PBE+D3 predicts that CuAu-ordered GaAs0.5P0.5 (No. 115) has a calculated E_g of 1.0 eV. In the lab, GaAs0.5P0.5 (alloy, F-43m) shows a band gap of 2.0 eV (300 K).

r2SCAN predicts that ordered In0.8Ga0.2As (No. 160) (remark: doubtful: so small a gap may close between the k-points) has a calculated E_g of 0.1 eV. Experiment gives In0.8Ga0.2As (alloy, F-43m) a band gap of 0.51 eV (film, 300 K, direct; epitaxial single crystal on (100) GaAs, n = 1e17-1e18 cm-3, electroreflectance).

GLLB-SC predicts that a two-dimensional crystal of Bi3SbTe6 has a calculated E_g of 1.5 eV.

HSE06@PBE gives ordered Ga0.25Al0.75N (No. 156) a calculated E_g of 4.5 eV. In experiments on Ga0.25Al0.75N (alloy, wurtzite, P63mc), the band gap is 5.25 eV (film, 300 K, deep-UV photoluminescence).

revPBE predicts that Y4As2S3 (No. 187) has a calculated E_g of 0.0 eV.

PBE gives a (11-20)-oriented surface of w-aluminum nitride (slab thickness = 9.4 Å) a calculated E_g of 3.0 eV. When bulk AlN (2H, P63mc) is measured, the band gap is 6.2 eV (300 K).

HSE06@PBE predicts that zinc-blende Si0.5Ge0.5 (No. 216) has a calculated E_g of 1.1 eV. Experimentally, Si0.5Ge0.5 (alloy, amorphous) has an optical gap of 1.45 eV (film, hydrogenated a-Si,Ge:H, about 50 at.% Ge, glow discharge, Tauc plot).

PBEsol gives TiVW2O10 (Pmm2) a calculated E_g of 0.0 eV.